First-principles data

TaPdGe [#187]; HSE06 (remark: doubtful: it includes the strain energy of another functional's geometry); formation energy from the elements: -0.4 eV atom⁻¹
YCu [#194]; HSE06; formation energy from the elements: -0.1 eV atom⁻¹ [experiment: YCu (Pm-3m): formation enthalpy -39 kJ/mol]
Mg$_{4}$BeSe$_{2}$Te$_{3}$ [#44]; r²SCAN; formation energy from the elements: -1.1 eV atom⁻¹
Na$_{2}$InGaS$_{4}$ [#121]; PET-MAD-S 1.6 (machine-learned potential); formation energy from the elements: -1.1 eV atom⁻¹
Pd2InGa [P4/mmm]; LAK; formation energy from the elements: -0.5 eV atom⁻¹
In$_{2}$AlNAs$_{2}$ [#119]; PBEsol; formation energy from the elements: -0.1 eV atom⁻¹
ZnGeSe3 [R-3]; rVV10; formation energy from the elements: -0.2 eV atom⁻¹
CdY$_{4}$Zn$_{2}$Al [#166]; r²SCAN; formation energy from the elements: -0.4 eV atom⁻¹